Calculated properties

crystal; symmetry; system; method; remark; result; experiment
tellurium; Pm-3m; selenium on a lattice site, 1 in every 64 substituted; LDA; doubtful: it includes the strain energy of another functional's geometry; substitution energy 0.2 eV; -
delafossite silver aluminum oxide; R-3m; -; DSH; -; "calculated widest gap near the Fermi level 3.276 eV; calculated gap between filled and empty levels 3.276 eV"; band gap = 3.2 eV (3-layer polytype, powder, diffuse reflectance)
TiV4W; F-43m; substitutional hafnium on the vanadium site, 1 in every 16 substituted; PBEsol; -; density of states within about 0.4 eV of the Fermi level 1.228 states/eV per atom; -
Ba3Pt3Ga; P-1; substitutional lanthanum on the barium site (next to 2 Ga and 6 Pt), 1 in every 12 substituted; PET-MAD-S 1.6 (machine-learned potential); -; substitution energy -0.5 eV; -
orthorhombic AgCNS; Pnnm; -; r2SCAN; -; "lattice constant a 6.941 Å; lattice constant b 11.26 Å"; a = 7.043, b = 11.219, c = 4.083 Å (diffraction, on the paper's own axes)
Ca3CoIn3Sn2; P-62m; Mg substituting for Sn, 1 in 6; PBEsol; -; substitution energy 0.9 eV; -
Rh4Pd; -; film with its surfaces parallel to the (001) planes, parent-cubic {110} orientation, thickness of about 14 Å, with replacement of the outermost rhodium by iridium; HSE06; -; work function 5.2 eV; -
Au3Ag6In2 (001) surface; C2/m; 10.1 Å slab; HSE12s; -; calculated band gap 0.0 eV; -
RbAlSbH (11-20) surface; R3m; 13.1 Å slab; TASK; -; electron affinity 1.8 eV; -
Y3IrPtAgIn3; P3; neutral In interstitial, 27-atom cell, from the pure elements; HSE06; doubtful: it includes the strain energy of another functional's geometry; formation energy 2.2 eV; -
Y5Pd4Ga (110) surface; P4/mmm; 9.8 Å slab; BEEF-vdW; doubtful: it includes the strain energy of another functional's geometry; surface energy 1.1 J/m2; -
Ca4RhAg3 (10-10) surface; R-3m; 4.4 Å slab; r2SCAN; -; "mean distance to the nearest neighbour 2.834 Å; distance between the film's outermost nuclei 4.233 Å; shortest distance between two atoms 2.692 Å"; -
MnFe2Co3 (100) surface; Cmmm; 8.3 Å slab; r2SCAN; -; "density of states within about 0.2 eV of the Fermi level 0.628 states/eV per atom; spin polarisation near the Fermi level -56.20 %; largest spin moment on one atom 4.187 μB"; -
Sr2La2MgIn3; R3m; -; r2SCAN; -; "density of states within about 0.4 eV of the Fermi level 0.661 states/eV per atom; energy of mixing from La4MgIn3 and Sr4MgIn3 in the R-3m structure 16.11 meV/atom"; -
Pd2B (010) surface; Pnnm; 12.7 Å slab; r2SCAN+SOC; doubtful: it includes the strain energy of another functional's geometry; surface energy 1.7 J/m2; -
CaMg3; P6_3/mmc; -; PBEsol+D3(BJ); -; density of states within about 0.2 eV of the Fermi level 0.624 states/eV per atom; -
Nb6AlGa; Pm-3; neutral Nb vacancy, 32-atom cell; PBEsol; -; density of states within about 0.4 eV of the Fermi level 1.125 states/eV per atom; -
Au5AgZn4; P4/mmm; -; HSE06; -; density of states within about 0.2 eV of the Fermi level 0.212 states/eV per atom; -
LaIrAl2 (11-20) surface; R3m; 10.9 Å slab; HISS+SOC; -; density of states within about 0.2 eV of the Fermi level 0.366 states/eV per atom; -
Y3InO; P6_3/mmc; neutral hydrogen at an interstitial site, 30 atoms/cell; LDA; -; density of states within about 0.4 eV of the Fermi level 0.755 states/eV per atom; -
CoPt3; P4/mmm; -; MEAM (force field); without LO-TO splitting; highest zone-center phonon frequency 207 cm-1; -
Hf2Mn3Ga; P6_3/mmc; substitutional lead on the gallium site, 1 in every 6 substituted; mBEEF; -; density of states within about 0.4 eV of the Fermi level 0.831 states/eV per atom; -
ordered SrSi0.25Ge0.75F; Pm; -; LDA; doubtful: it includes the strain energy of another functional's geometry; formation energy -2.4 eV/atom; -
Ti4VGe3; C2/c; Mn substituting for V, 1 in 4; HSE06; -; density of states within about 0.4 eV of the Fermi level 0.453 states/eV per atom; -
Hf4TaSSe9; P1; neutral Ta-on-Hf antisite (site 3 of 4), 30-atom cell; mBEEF; -; density of states within about 0.4 eV of the Fermi level 0.225 states/eV per atom; -
Hf2PdCu; P4/mmm; -; PET-MAD-S 1.6 (machine-learned potential); without LO-TO splitting; highest zone-center phonon frequency 157 cm-1; -
calcium tin oxide; R-3; substitutional cobalt on the tin site, 1 in every 8 substituted; HSE06; -; "calculated widest gap near the Fermi level 2.528 eV; calculated gap between filled and empty levels 2.528 eV; net spin moment of the cell 5 μB; largest spin moment on one atom 3.352 μB"; undoped CaSnO3 (R-3): band gap = 4.4 eV (powder, optical absorption)
Sr2IrNi; R3m; substitutional palladium on the iridium site, 1 in every 7 substituted; vdW-DF-C09; -; density of states within about 0.4 eV of the Fermi level 1.028 states/eV per atom; -
cubic gallium(III) phosphide; -; substitutional zirconium on the gallium site, 1 in every 16 substituted; rMS-RPBEl; -; "calculated widest gap near the Fermi level 1.185 eV; calculated gap between filled and empty levels 0.000 eV"; undoped GaP (zinc-blende, F-43m): band gap = 2.3 eV (indirect)
RbKTlFeO4; I-4; -; r2SCAN; not the ground state; formation energy -1.4 eV/atom; -
Mg2RuPt9; P4/mmm; Pd substituting for Ru, 1 in 4; mBEEF; doubtful: it includes the strain energy of another functional's geometry; substitution energy -0.4 eV; -
FeRh2In; Fm-3m; Ag substituting for Rh, 1 in 16; PBEsol; -; "density of states within about 0.4 eV of the Fermi level 0.963 states/eV per atom; spin polarisation near the Fermi level -69.50 %; net spin moment of the cell 32.42 μB; largest spin moment on one atom 3.253 μB"; -